Benchmark for beta-tetrathiafulvalene (C6H4S4)

Volume: calculated: HSE06+D3 14.94 Å³/atom; r2SCAN+D3(BJ) 14.15 Å³/atom; CHGNet 0.3.0+D3(BJ) (machine-learned potential) 14.49 Å³/atom; rVV10 14.14 Å³/atom; PET-OMat-S+D3(BJ) (machine-learned potential) 14.08 Å³/atom; r2SCAN+rVV10 13.93 Å³/atom | expt.: 14.46 Å³/atom (100 K, diffraction)